Relaxed structures from a DFT study of Ir on Zr's site in ZrO2 (P42/nmc)

They can include metastable forms and reference structures, such as a clean host or a free molecule. Learned potentials proposed many of the starting structures, and made any amorphous part.

A periodic cell (IrO96Zr47, charge +6, atomic moments summing to 2.7 μB), relaxed in r2SCAN:
144
Lattice="0 -7.2017 10.4544 7.2017 -10.8025 0 7.2017 10.8025 0" pbc="T T T"
O 4.54 -6.33 0.249
O 8.101 -6.216 0.181
O 4.493 -2.728 0.214
O 8.072 -2.667 0.193
O 11.734 -2.67 0.184
O 8.061 0.912 0.219
O 11.773 0.899 0.222
O 4.452 4.527 0.204
O 8.089 4.471 0.227
O 8.081 8.003 0.18
O 4.448 0.903 0.294
O 0.912 0.895 0.384
Zr 8.042 -7.991 1.171
Zr 11.719 -4.463 1.204
Zr 0.808 -1.021 1.157
Zr 4.587 -0.953 1.232
Zr 4.516 -4.528 1.256
Zr 8.075 -4.425 1.265
Zr 8.125 -0.895 1.255
Zr 11.725 -0.893 1.27
Zr 8.135 2.691 1.286
Zr 11.731 2.675 1.304
Zr 4.568 2.755 1.25
Zr 8.087 6.231 1.302
O 9.929 -4.474 2.315
O 9.91 -0.947 2.295
O 2.589 2.235 2.347
O 6.356 2.711 2.344
O 6.27 6.262 2.341
O 6.393 -8.343 2.386
O 2.734 -4.52 2.394
O 6.28 -4.429 2.355
O 6.337 -0.854 2.357
O 13.58 -0.664 2.378
O 2.586 -0.364 2.38
O 9.911 2.753 2.354
O 8.125 -6.351 2.79
O 8.097 -2.692 2.842
O 0.946 -2.628 2.771
O 11.785 -2.607 2.823
O 4.408 -2.534 2.804
O 8.171 0.907 2.822
O 11.592 0.905 2.827
O 4.417 4.346 2.817
O 4.586 -6.386 2.865
O 4.64 0.995 2.904
O 8.106 4.53 2.886
Zr 9.938 -2.616 3.829
Ir 2.99 1.03 3.812
Zr 2.74 -6.389 3.878
Zr 9.888 -6.096 3.891
Zr 2.69 -2.939 3.911
Zr 6.287 -2.682 3.88
Zr 13.541 -2.683 3.918
Zr 6.476 0.899 3.92
Zr 9.879 0.918 3.946
Zr 6.277 4.487 3.907
Zr 6.06 -9.891 3.959
Zr 6.34 -6.307 3.955
O 8.238 -9.778 4.189
O 2.803 -0.776 4.474
O 10.116 -8.091 4.747
O 6.302 -4.494 4.945
O 13.553 -4.462 4.94
O 9.864 -4.371 4.944
O 6.381 -11.691 5.016
O 6.344 -8.094 5.041
O 2.659 -4.642 5.002
O 9.89 -0.88 4.968
O 6.154 -0.848 4.984
O 6.12 2.641 4.97
O 9.899 2.687 5.019
O 8.195 -6.274 5.442
O 11.649 -6.21 5.444
O 1.043 -2.701 5.427
O 4.364 -2.736 5.432
O 11.742 -2.663 5.445
O 7.99 -2.633 5.449
O 4.151 0.868 5.433
O 8.062 0.915 5.449
O 4.519 -9.898 5.45
O 4.532 -6.318 5.495
O 7.966 4.436 5.508
O 8.203 -9.872 5.623
Zr 11.708 -8.003 6.522
Zr 0.877 -4.559 6.534
Zr 8.07 -4.419 6.509
Zr 11.686 -4.437 6.528
Zr 8.107 -0.891 6.539
Zr 11.654 -0.91 6.544
Zr 7.969 -11.829 6.61
Zr 4.442 -8.077 6.581
Zr 7.975 -7.947 6.628
Zr 4.458 -4.537 6.554
Zr 4.562 -0.99 6.553
Zr 8.095 2.701 6.599
O 9.872 -11.707 7.363
O 9.861 -8.092 7.465
O 6.218 -11.721 7.639
O 6.276 -4.503 7.577
O 9.878 -4.534 7.558
O 13.474 -4.51 7.582
O 2.672 -4.437 7.6
O 6.322 -0.91 7.599
O 9.877 -0.898 7.59
O 6.291 2.727 7.597
O 2.672 -8.086 7.653
O 6.229 -8.053 7.655
O 8.04 -9.907 8.022
O 4.505 0.889 7.976
O 8.048 -13.463 8.055
O 4.467 -9.896 8.067
O 4.437 -6.267 8.128
O 8.054 -6.316 8.083
O 11.687 -6.344 8.065
O 8.1 -2.724 8.064
O 11.659 -2.713 8.075
O 4.502 -2.646 8.053
O 8.091 0.905 8.063
O 0.902 -6.269 8.153
Zr 9.884 -9.862 9.023
Zr 6.254 -13.482 9.141
Zr 2.679 -9.945 9.147
Zr 6.262 -9.906 9.135
Zr 9.882 -6.283 9.103
Zr 13.471 -6.3 9.137
Zr 2.683 -2.69 9.104
Zr 6.294 -2.705 9.122
Zr 9.88 -2.73 9.145
Zr 6.279 0.863 9.099
Zr 2.675 -6.305 9.244
Zr 6.249 -6.284 9.158
O 9.91 -11.644 10.067
O 9.912 -8.09 10.12
O 6.362 -15.282 10.208
O 6.281 -11.69 10.207
O 6.216 -8.098 10.223
O 13.568 -8.133 10.194
O 2.658 -4.451 10.237
O 6.208 -4.486 10.208
O 9.937 -4.524 10.203
O 6.273 -0.925 10.182
O 9.922 -0.946 10.21
O 2.672 -8.156 10.293

A periodic cell (IrO40Zr19, charge +3, atomic moments summing to 1.9 μB), relaxed in r2SCAN with forces of up to 0.36 eV/Å left:
60
Lattice="3.6008 7.2017 -5.2272 3.6008 7.2017 5.2272 7.2017 -3.6008 -5.2272" pbc="T T T"
O 9.909 2.776 -8.159
O 7.998 4.428 -7.703
Zr 6.229 4.446 -6.63
Zr 9.717 4.464 -6.607
O 6.378 2.744 -5.513
O 10.109 2.712 -5.505
O 6.268 6.174 -5.524
O 10.07 6.224 -5.474
O 13.514 9.906 -5.527
O 8.157 0.91 -5.081
O 8.198 4.469 -5.06
O 11.802 8.146 -5.119
O 8.104 7.993 -4.995
Zr 4.462 6.19 -4.054
Zr 8.046 -0.885 -4.03
Zr 4.537 2.631 -3.963
Zr 8.094 2.674 -3.968
Zr 8.13 9.802 -4.003
Zr 11.685 9.952 -3.981
Zr 8.177 6.208 -3.946
Zr 11.728 6.549 -3.899
O 6.31 6.45 -2.96
O 6.279 9.691 -2.956
O 6.27 -1.036 -2.904
O 9.87 2.589 -2.86
O 2.754 2.737 -2.918
O 6.327 2.692 -2.883
O 9.907 6.398 -2.858
O 9.89 9.78 -2.929
O 8.084 0.769 -2.485
O 8.089 4.524 -2.466
O 4.556 4.569 -2.498
O 11.775 8.137 -2.459
O 8.053 11.579 -2.519
O 4.516 0.833 -2.35
O 8.103 8.109 -2.249
O 4.47 8.079 -2.008
Ir 6.279 8.068 -1.661
Zr 6.349 0.819 -1.36
Zr 2.779 4.486 -1.398
Zr 6.29 4.479 -1.363
Zr 6.253 11.637 -1.365
Zr 9.777 4.486 -1.292
Zr 9.955 8.096 -1.285
Zr 2.797 0.829 -1.237
O 6.237 6.488 -0.389
O 6.191 9.642 -0.391
O 6.342 2.633 -0.314
O 2.759 2.69 -0.316
O 10.013 6.239 -0.288
O 4.616 4.382 0.098
O 8.036 4.554 0.138
O 7.962 11.59 0.111
O 0.983 0.854 0.275
O 8.425 8.077 0.336
Zr 4.455 6.006 1.29
Zr 8.057 6.344 1.28
O 4.434 8.082 1.46
O 6.254 6.257 2.316
O 4.489 8.111 2.938

A periodic cell (IrO96Zr47, charge +3, atomic moments summing to 1.9 μB), relaxed in r2SCAN:
144
Lattice="0 -7.2017 10.4544 7.2017 -10.8025 0 7.2017 10.8025 0" pbc="T T T"
O 4.511 -6.326 0.237
O 8.087 -6.267 0.204
O 4.507 -2.723 0.234
O 8.092 -2.699 0.161
O 8.085 0.88 0.221
O 11.728 0.889 0.228
O 4.485 4.492 0.229
O 8.101 4.473 0.234
O 8.095 8.048 0.214
O 11.686 -2.711 0.251
O 4.479 0.89 0.299
O 0.897 0.887 0.414
Zr 8.048 -8.021 1.247
Zr 4.5 -4.545 1.296
Zr 8.104 -4.476 1.269
Zr 11.71 -4.517 1.295
Zr 0.85 -0.994 1.259
Zr 4.526 -0.935 1.283
Zr 8.091 -0.906 1.274
Zr 11.684 -0.904 1.297
Zr 4.532 2.717 1.271
Zr 8.097 2.668 1.28
Zr 11.679 2.684 1.283
Zr 8.108 6.245 1.287
O 9.882 -8.283 2.32
O 2.7 -4.484 2.341
O 6.307 -4.526 2.332
O 9.899 -4.531 2.329
O 9.881 -0.962 2.315
O 6.3 -0.867 2.336
O 2.681 -0.726 2.323
O 6.302 2.656 2.333
O 9.888 2.734 2.322
O 6.311 6.314 2.336
O 6.281 -8.2 2.352
O 13.489 -0.824 2.36
O 8.114 -6.377 2.818
O 4.485 -2.654 2.827
O 8.091 -2.723 2.812
O 0.92 -2.634 2.828
O 8.118 0.889 2.842
O 11.603 0.879 2.818
O 4.491 4.448 2.824
O 4.525 -6.317 2.858
O 11.731 -2.693 2.857
O 8.099 4.51 2.859
O 4.511 0.901 3.009
O 8.07 -9.913 3.345
Ir 2.685 0.897 3.616
Zr 6.099 -9.911 3.925
Zr 2.712 -6.33 3.9
Zr 6.316 -6.314 3.906
Zr 9.917 -6.31 3.903
Zr 2.717 -2.712 3.912
Zr 6.303 -2.705 3.87
Zr 9.907 -2.689 3.876
Zr 13.515 -2.708 3.906
Zr 9.845 0.896 3.912
Zr 6.303 4.488 3.878
Zr 6.349 0.895 3.988
O 9.823 -8.313 4.873
O 2.819 -4.538 4.919
O 6.274 -4.479 4.929
O 10.014 -4.48 4.907
O 13.474 -4.544 4.937
O 6.39 -0.96 4.944
O 9.943 -0.895 4.944
O 2.63 -0.702 4.876
O 6.509 -11.672 4.988
O 6.502 -8.148 4.986
O 6.378 2.748 4.955
O 9.947 2.677 4.955
O 8.192 -6.192 5.398
O 0.992 -2.832 5.407
O 8.168 -2.705 5.432
O 4.58 -9.911 5.466
O 4.603 -6.351 5.488
O 11.603 -6.376 5.452
O 11.808 -2.668 5.471
O 4.413 -2.641 5.453
O 8.11 0.898 5.467
O 8.175 4.487 5.483
O 4.805 0.893 5.595
Zr 11.737 -8.139 6.53
Zr 4.5 -4.492 6.491
Zr 11.712 -4.525 6.483
Zr 8.115 -4.418 6.525
Zr 4.516 -0.871 6.527
Zr 8.098 -0.916 6.508
Zr 11.704 -0.924 6.546
Zr 8.107 2.694 6.537
Zr 8.1 -11.989 6.566
Zr 4.502 -8.1 6.559
Zr 8.103 -7.829 6.57
Zr 0.915 -4.593 6.555
O 8.079 -9.907 6.653
O 6.316 -4.516 7.539
O 9.909 -4.516 7.537
O 6.301 -11.749 7.614
O 9.917 -11.744 7.568
O 2.707 -8.11 7.572
O 6.299 -8.056 7.613
O 9.926 -8.057 7.559
O 2.708 -4.5 7.554
O 13.517 -4.507 7.551
O 6.313 -0.923 7.571
O 9.908 -0.911 7.556
O 6.32 2.709 7.589
O 8.102 -13.522 8.058
O 4.483 -9.912 8.076
O 8.099 -9.896 8.125
O 0.912 -6.303 8.149
O 4.48 -6.291 8.12
O 8.106 -6.294 8.064
O 11.737 -6.275 8.081
O 4.523 -2.74 8.073
O 8.108 -2.712 8.064
O 11.691 -2.727 8.077
O 4.519 0.892 8.118
O 8.107 0.882 8.065
Zr 6.273 -13.507 9.128
Zr 2.675 -9.931 9.127
Zr 6.283 -6.309 9.134
Zr 9.948 -6.31 9.111
Zr 2.74 -2.711 9.117
Zr 6.305 -2.715 9.119
Zr 9.903 -2.725 9.125
Zr 6.337 0.867 9.131
Zr 6.18 -9.918 9.193
Zr 10.016 -9.909 9.197
Zr 2.711 -6.317 9.188
Zr 13.496 -6.317 9.159
O 6.338 -15.305 10.182
O 6.266 -11.711 10.197
O 9.923 -11.709 10.181
O 2.679 -8.145 10.188
O 6.248 -8.11 10.201
O 9.93 -8.097 10.176
O 13.533 -8.137 10.195
O 2.67 -4.492 10.18
O 6.271 -4.51 10.176
O 9.913 -4.522 10.166
O 6.284 -0.925 10.178
O 9.912 -0.928 10.175

A periodic cell (IrO40Zr19, charge +4, atomic moments summing to 2.8 μB), relaxed in r2SCAN with forces of up to 0.37 eV/Å left:
60
Lattice="3.6008 7.2017 -5.2272 3.6008 7.2017 5.2272 7.2017 -3.6008 -5.2272" pbc="T T T"
O 9.902 2.74 -8.14
O 8.01 4.425 -7.697
Zr 6.218 4.44 -6.648
Zr 9.728 4.442 -6.604
O 10.107 2.699 -5.482
O 6.365 2.769 -5.473
O 6.242 6.165 -5.55
O 13.48 9.954 -5.501
O 10.08 6.198 -5.441
O 8.146 0.912 -5.069
O 8.206 4.462 -5.062
O 11.826 8.126 -5.101
O 8.117 7.977 -5.004
Zr 4.456 6.215 -4.061
Zr 8.042 -0.897 -4.027
Zr 8.111 2.677 -3.98
Zr 8.203 6.2 -3.954
Zr 8.149 9.793 -4.02
Zr 11.684 9.948 -3.959
Zr 4.586 2.646 -3.94
Zr 11.717 6.544 -3.866
O 6.314 6.602 -3.054
O 2.771 2.757 -2.959
O 6.286 9.545 -3.046
O 6.265 -1.017 -2.866
O 9.889 9.791 -2.898
O 9.86 2.598 -2.819
O 6.364 2.678 -2.833
O 9.908 6.391 -2.816
O 8.121 0.718 -2.471
O 4.611 4.596 -2.502
O 8.071 4.565 -2.466
O 8.015 11.557 -2.524
O 11.768 8.133 -2.436
O 4.526 0.839 -2.346
O 8.107 8.113 -2.219
O 4.447 8.067 -2.121
Ir 6.266 8.066 -1.687
Zr 6.364 0.757 -1.357
Zr 2.801 4.491 -1.421
Zr 6.313 4.36 -1.337
Zr 9.775 4.546 -1.29
Zr 9.957 8.12 -1.252
Zr 6.25 11.755 -1.335
Zr 2.798 0.829 -1.238
O 6.159 9.535 -0.457
O 6.207 6.586 -0.45
O 6.348 2.584 -0.28
O 2.781 2.7 -0.341
O 9.971 6.258 -0.238
O 4.655 4.388 0.097
O 7.988 4.568 0.142
O 7.908 11.59 0.114
O 0.954 0.869 0.219
O 8.418 8.1 0.349
Zr 4.441 6 1.304
Zr 8.089 6.361 1.293
O 4.411 8.077 1.453
O 6.254 6.243 2.275
O 4.488 8.109 2.931

A periodic cell (IrO96Zr47, charge +4, atomic moments summing to 2.8 μB), relaxed in r2SCAN:
144
Lattice="0 -7.2017 10.4544 7.2017 -10.8025 0 7.2017 10.8025 0" pbc="T T T"
O 4.502 -6.319 0.244
O 8.083 -6.271 0.216
O 4.508 -2.724 0.239
O 8.091 -2.701 0.168
O 8.084 0.882 0.231
O 11.721 0.892 0.231
O 4.496 4.497 0.229
O 8.099 4.474 0.243
O 8.086 8.057 0.228
O 11.681 -2.713 0.263
O 4.497 0.892 0.301
O 0.869 0.893 0.368
Zr 8.021 -8.033 1.25
Zr 4.504 -4.548 1.305
Zr 8.092 -4.478 1.264
Zr 11.711 -4.512 1.296
Zr 0.822 -0.972 1.265
Zr 4.547 -0.933 1.279
Zr 8.086 -0.902 1.276
Zr 11.677 -0.9 1.291
Zr 4.546 2.723 1.261
Zr 8.09 2.663 1.29
Zr 11.667 2.685 1.284
Zr 8.102 6.248 1.292
O 6.309 -4.53 2.349
O 9.878 -0.957 2.327
O 2.68 -0.596 2.253
O 2.679 2.404 2.255
O 9.883 2.739 2.343
O 6.257 -8.174 2.364
O 9.89 -4.563 2.352
O 2.695 -4.454 2.373
O 6.306 -0.86 2.357
O 13.461 -0.844 2.373
O 6.301 2.651 2.355
O 6.31 6.326 2.354
O 8.129 -6.418 2.834
O 8.091 -2.724 2.817
O 0.937 -2.587 2.842
O 4.471 -2.618 2.832
O 11.6 0.886 2.826
O 4.477 4.423 2.827
O 4.511 -6.3 2.867
O 11.715 -2.709 2.867
O 8.118 0.894 2.856
O 8.094 4.517 2.863
O 4.506 0.898 3.052
O 8.04 -9.915 3.223
Ir 2.664 0.897 3.599
Zr 6.102 -9.909 3.927
Zr 2.699 -6.366 3.903
Zr 6.308 -6.317 3.912
Zr 9.915 -6.199 3.907
Zr 2.717 -2.815 3.92
Zr 6.305 -2.697 3.876
Zr 9.898 -2.651 3.878
Zr 13.509 -2.703 3.911
Zr 9.843 0.896 3.919
Zr 6.298 4.484 3.884
Zr 6.354 0.899 4.02
O 9.78 -8.426 4.825
O 2.589 -0.592 4.827
O 2.829 -4.578 4.938
O 6.262 -4.469 4.946
O 10.022 -4.436 4.924
O 6.535 -11.662 4.992
O 6.528 -8.155 4.991
O 13.466 -4.551 4.955
O 6.365 -0.966 4.975
O 9.938 -0.887 4.967
O 9.945 2.668 4.977
O 6.365 2.76 4.984
O 8.217 -6.189 5.408
O 1.019 -2.832 5.417
O 8.158 -2.699 5.44
O 4.588 -9.91 5.473
O 4.629 -6.365 5.496
O 11.55 -6.386 5.456
O 11.835 -2.652 5.481
O 4.356 -2.628 5.46
O 8.097 0.898 5.48
O 8.176 4.484 5.484
O 4.81 0.899 5.621
Zr 4.507 -4.494 6.508
Zr 11.72 -4.518 6.5
Zr 8.111 -4.412 6.543
Zr 8.115 -0.916 6.528
Zr 8.082 -11.988 6.587
Zr 4.5 -8.103 6.572
Zr 11.78 -8.131 6.564
Zr 8.079 -7.825 6.591
Zr 0.915 -4.6 6.57
Zr 4.563 -0.874 6.555
Zr 11.705 -0.916 6.564
Zr 8.124 2.697 6.551
O 8.066 -9.905 6.662
O 9.924 -11.735 7.534
O 9.928 -8.06 7.523
O 9.908 -4.529 7.548
O 6.294 -11.747 7.632
O 2.716 -8.105 7.587
O 6.288 -8.059 7.634
O 2.71 -4.478 7.558
O 6.321 -4.515 7.562
O 13.522 -4.506 7.57
O 6.333 -0.916 7.604
O 9.913 -0.92 7.578
O 6.343 2.711 7.618
O 8.099 -13.513 8.074
O 4.482 -9.916 8.087
O 8.099 -9.899 8.133
O 0.923 -6.294 8.14
O 4.48 -6.275 8.123
O 8.099 -6.298 8.08
O 11.748 -6.281 8.085
O 4.539 -2.729 8.079
O 8.113 -2.717 8.071
O 11.689 -2.739 8.084
O 4.535 0.899 8.135
O 8.117 0.883 8.078
Zr 6.27 -13.505 9.14
Zr 2.68 -9.928 9.145
Zr 6.276 -6.306 9.149
Zr 9.953 -6.304 9.11
Zr 2.746 -2.714 9.114
Zr 6.311 -2.712 9.138
Zr 9.905 -2.72 9.141
Zr 6.182 -9.92 9.202
Zr 10.019 -9.911 9.191
Zr 2.712 -6.315 9.2
Zr 13.513 -6.312 9.172
Zr 6.351 0.869 9.154
O 6.322 -15.299 10.198
O 6.266 -11.71 10.214
O 9.922 -11.708 10.181
O 2.677 -8.143 10.192
O 6.251 -8.113 10.216
O 9.928 -8.099 10.166
O 13.521 -8.134 10.213
O 2.678 -4.486 10.175
O 6.277 -4.506 10.197
O 9.91 -4.522 10.178
O 6.287 -0.922 10.204
O 9.905 -0.925 10.204

A periodic cell (IrO40Zr19, charge +6, net moment 3 μB), relaxed in HSE06 with forces of up to 0.17 eV/Å left:
60
Lattice="3.6008 7.2017 -5.2272 3.6008 7.2017 5.2272 7.2017 -3.6008 -5.2272" pbc="T T T"
O 10.005 2.967 -8.063
O 9.962 6.081 -7.994
O 7.949 4.475 -7.654
Zr 6.11 4.483 -6.565
Zr 9.634 4.5 -6.484
O 6.221 6.249 -5.506
O 13.434 9.988 -5.471
O 6.13 2.719 -5.4
O 9.95 2.707 -5.382
O 9.784 6.322 -5.366
O 8.07 1.006 -5.125
O 8.037 4.473 -5.069
O 11.927 7.943 -5.063
O 7.976 8.127 -5.092
Zr 4.421 6.295 -4.112
Zr 8.112 -0.74 -4
Zr 7.992 2.707 -3.977
Zr 8.068 6.334 -4.013
Zr 8.103 9.889 -4.007
Zr 11.754 9.903 -3.976
Zr 4.521 2.829 -3.796
Zr 11.638 6.379 -3.752
O 6.108 6.781 -2.968
O 9.889 9.886 -2.864
O 2.693 2.691 -2.809
O 6.305 2.735 -2.755
O 9.745 2.712 -2.755
O 9.892 6.431 -2.781
O 6.175 9.619 -2.789
O 4.496 0.823 -2.533
O 8.044 0.85 -2.491
O 4.552 4.549 -2.503
O 7.996 4.696 -2.479
O 11.848 8.234 -2.494
O 7.925 11.625 -2.502
O 8.159 8.116 -2.443
Ir 6.476 8.066 -1.573
Zr 10.05 8.291 -1.473
Zr 6.247 0.784 -1.38
Zr 9.759 4.528 -1.419
Zr 2.623 0.963 -1.265
Zr 6.326 4.357 -1.252
Zr 2.8 4.594 -1.322
Zr 6.192 11.817 -1.34
O 4.596 8.204 -1.004
O 6.622 6.587 -0.456
O 6.903 9.272 -0.257
O 6.37 2.561 -0.203
O 2.741 2.856 -0.195
O 10.061 6.275 -0.179
O 9.072 7.272 0.075
O 7.889 11.687 0.122
O 8.008 4.528 0.169
O 4.702 4.572 0.162
O 0.962 0.987 0.286
O 4.532 8.131 0.401
Zr 4.32 6.222 1.418
Zr 7.992 6.154 1.522
O 6.154 6.246 2.352
O 4.394 8.101 2.851

A periodic cell (IrO40Zr19, charge +6, net moment 1 μB), relaxed in HSE06 with forces of up to 0.13 eV/Å left:
60
Lattice="3.6008 7.2017 -5.2272 3.6008 7.2017 5.2272 7.2017 -3.6008 -5.2272" pbc="T T T"
O 10.007 2.962 -8.057
O 9.963 6.071 -8.003
O 7.952 4.471 -7.639
Zr 6.109 4.486 -6.566
Zr 9.634 4.493 -6.481
O 6.223 6.258 -5.512
O 13.435 9.967 -5.467
O 6.123 2.716 -5.404
O 9.951 2.706 -5.375
O 9.795 6.309 -5.372
O 8.069 1.006 -5.115
O 8.038 4.476 -5.053
O 11.909 7.946 -5.052
O 7.984 8.123 -5.09
Zr 4.429 6.306 -4.102
Zr 8.105 -0.74 -4.001
Zr 7.993 2.707 -3.965
Zr 8.077 6.338 -4
Zr 8.108 9.885 -3.998
Zr 11.758 9.896 -3.975
Zr 4.51 2.84 -3.817
Zr 11.638 6.373 -3.758
O 6.13 6.782 -2.962
O 9.903 9.891 -2.872
O 2.695 2.68 -2.824
O 6.294 2.729 -2.764
O 9.886 6.436 -2.788
O 6.18 9.638 -2.825
O 9.74 2.696 -2.745
O 4.494 0.815 -2.533
O 8.04 0.838 -2.478
O 4.555 4.547 -2.499
O 7.999 4.687 -2.467
O 11.849 8.228 -2.487
O 7.926 11.616 -2.491
O 8.162 8.156 -2.432
Ir 6.459 8.102 -1.587
Zr 10.047 8.293 -1.473
Zr 6.247 0.781 -1.375
Zr 9.767 4.504 -1.402
Zr 2.631 0.964 -1.273
Zr 6.328 4.337 -1.258
Zr 2.802 4.596 -1.323
Zr 6.19 11.765 -1.322
O 4.603 8.196 -0.996
O 6.65 6.623 -0.459
O 6.827 9.39 -0.309
O 6.368 2.558 -0.211
O 2.745 2.852 -0.21
O 10.057 6.283 -0.2
O 9.055 7.261 0.068
O 7.907 11.704 0.129
O 8.013 4.53 0.171
O 4.712 4.579 0.163
O 0.948 0.988 0.279
O 4.545 8.115 0.404
Zr 4.307 6.213 1.438
Zr 7.998 6.144 1.534
O 6.152 6.236 2.344
O 4.394 8.094 2.849

A periodic cell (IrO40Zr19, charge +6, net moment 3 μB), relaxed in DD-RSH-CAM with forces of up to 0.16 eV/Å left:
60
Lattice="3.6008 7.2017 -5.2272 3.6008 7.2017 5.2272 7.2017 -3.6008 -5.2272" pbc="T T T"
O 9.995 2.955 -8.067
O 9.963 6.078 -7.996
O 7.955 4.479 -7.625
Zr 6.107 4.489 -6.571
Zr 9.643 4.497 -6.47
O 6.214 6.253 -5.526
O 13.433 9.999 -5.474
O 6.128 2.724 -5.413
O 9.948 2.698 -5.383
O 9.783 6.324 -5.373
O 8.062 1.001 -5.106
O 7.969 8.126 -5.095
O 8.052 4.477 -5.044
O 11.945 7.943 -5.042
Zr 4.428 6.313 -4.099
Zr 8.111 -0.745 -3.995
Zr 7.99 2.705 -3.98
Zr 8.071 6.349 -3.996
Zr 8.099 9.874 -3.995
Zr 11.754 9.9 -3.97
Zr 4.516 2.853 -3.802
Zr 11.638 6.375 -3.754
O 6.116 6.791 -2.981
O 9.894 9.894 -2.872
O 2.691 2.683 -2.834
O 6.297 2.739 -2.772
O 9.738 2.713 -2.759
O 9.892 6.42 -2.786
O 6.189 9.627 -2.817
O 4.499 0.816 -2.528
O 8.04 0.846 -2.477
O 4.547 4.537 -2.482
O 7.994 4.699 -2.452
O 8.168 8.127 -2.473
O 11.83 8.226 -2.477
O 7.919 11.64 -2.483
Ir 6.467 8.085 -1.592
Zr 10.031 8.294 -1.476
Zr 6.243 0.779 -1.381
Zr 9.763 4.531 -1.418
Zr 2.624 0.964 -1.267
Zr 6.327 4.324 -1.252
Zr 2.789 4.591 -1.324
Zr 6.181 11.841 -1.335
O 4.594 8.196 -0.99
O 6.653 6.604 -0.492
O 6.912 9.271 -0.289
O 6.372 2.545 -0.217
O 2.741 2.857 -0.21
O 10.061 6.275 -0.19
O 9.066 7.247 0.067
O 7.886 11.702 0.136
O 7.995 4.528 0.189
O 4.715 4.574 0.174
O 0.967 0.991 0.291
O 4.535 8.121 0.404
Zr 4.314 6.211 1.429
Zr 8.007 6.14 1.539
O 6.158 6.24 2.323
O 4.395 8.098 2.857

A periodic cell (IrO40Zr19, charge +5, net moment 2 μB), relaxed in DD-RSH-CAM with forces of up to 0.13 eV/Å left:
60
Lattice="3.6008 7.2017 -5.2272 3.6008 7.2017 5.2272 7.2017 -3.6008 -5.2272" pbc="T T T"
O 9.932 2.767 -8.151
O 8.021 4.397 -7.676
Zr 6.223 4.429 -6.656
Zr 9.735 4.41 -6.606
O 6.259 6.146 -5.554
O 10.125 2.676 -5.501
O 6.341 2.769 -5.484
O 13.433 9.997 -5.501
O 10.121 6.155 -5.437
O 8.095 0.902 -5.055
O 8.237 4.443 -5.069
O 11.846 8.111 -5.058
O 8.108 7.962 -4.974
Zr 4.492 6.233 -4.059
Zr 8.165 9.82 -4.061
Zr 8.079 -0.921 -4.012
Zr 8.128 2.673 -3.986
Zr 8.145 6.179 -3.954
Zr 11.69 9.952 -3.958
Zr 4.593 2.66 -3.929
Zr 11.67 6.551 -3.81
O 6.326 9.611 -3.071
O 2.761 2.713 -3.002
O 6.314 6.493 -2.978
O 6.372 2.674 -2.857
O 9.871 9.742 -2.906
O 6.301 -1.067 -2.831
O 9.859 2.554 -2.842
O 9.84 6.466 -2.784
O 4.6 4.519 -2.508
O 8.104 4.506 -2.477
O 8.041 11.591 -2.516
O 8.117 0.71 -2.439
O 11.784 8.124 -2.402
O 4.568 0.801 -2.315
O 4.546 8.118 -2.336
O 7.968 8.104 -2.246
Ir 6.257 8.144 -1.685
Zr 6.329 4.225 -1.4
Zr 2.822 4.481 -1.443
Zr 6.4 0.695 -1.318
Zr 2.816 0.822 -1.251
Zr 9.76 4.571 -1.264
Zr 6.245 11.812 -1.343
Zr 9.981 8.116 -1.203
O 6.094 9.56 -0.553
O 2.834 2.716 -0.378
O 6.004 6.913 -0.433
O 6.368 2.532 -0.295
O 9.963 6.253 -0.194
O 4.75 4.429 0.096
O 7.913 4.617 0.135
O 7.88 11.598 0.122
O 0.998 0.867 0.203
O 8.374 8.092 0.348
Zr 4.443 6.001 1.333
Zr 8.166 6.363 1.361
O 4.348 8.084 1.521
O 6.278 6.271 2.246
O 4.46 8.124 2.937

A periodic cell (IrO40Zr19, charge +4, net moment 3 μB), relaxed in DD-RSH-CAM with forces of up to 0.17 eV/Å left:
60
Lattice="3.6008 7.2017 -5.2272 3.6008 7.2017 5.2272 7.2017 -3.6008 -5.2272" pbc="T T T"
O 9.983 2.897 -8.07
O 9.964 6.05 -8.049
O 7.979 4.46 -7.619
Zr 9.622 4.496 -6.467
O 6.168 6.22 -5.602
O 6.338 2.829 -5.493
O 13.477 9.951 -5.464
O 9.903 2.669 -5.404
O 9.848 6.327 -5.385
O 8.021 0.967 -5.002
O 8.157 4.533 -4.965
O 11.885 8.018 -4.978
O 7.973 8.091 -4.956
Zr 4.451 6.211 -4.105
Zr 8.026 -0.819 -4.049
Zr 4.563 2.662 -3.952
Zr 8.044 2.732 -3.961
Zr 8.117 9.885 -4.006
Zr 8.155 6.332 -3.923
Zr 11.718 9.94 -3.892
Zr 11.669 6.402 -3.752
O 2.753 2.664 -2.951
O 6.169 6.745 -3.007
O 6.172 9.525 -2.982
O 9.88 9.881 -2.913
O 6.315 2.719 -2.804
O 9.776 2.677 -2.769
O 9.902 6.406 -2.799
O 4.588 4.595 -2.467
O 7.918 11.614 -2.5
O 8.068 0.768 -2.396
O 8.033 4.668 -2.395
O 11.802 8.159 -2.376
O 4.494 0.728 -2.287
O 8.171 8.153 -2.336
Ir 6.428 8.113 -1.642
Zr 9.739 11.683 -1.457
Zr 2.829 4.58 -1.382
Zr 6.293 0.794 -1.325
Zr 2.668 0.918 -1.269
Zr 6.328 4.326 -1.292
Zr 9.851 4.552 -1.313
Zr 6.194 11.783 -1.288
Zr 9.976 8.154 -1.215
O 4.543 8.11 -1.049
O 6.664 6.672 -0.533
O 6.596 9.547 -0.498
O 2.738 2.815 -0.317
O 9.988 6.261 -0.256
O 6.315 2.57 -0.245
O 7.917 11.619 0.13
O 7.992 4.517 0.222
O 4.693 4.572 0.16
O 0.942 0.908 0.309
O 4.5 8.108 0.348
O 8.589 8.092 0.469
Zr 8.134 6.312 1.347
Zr 4.333 6.206 1.408
O 6.214 6.216 2.167
O 4.444 8.098 2.853
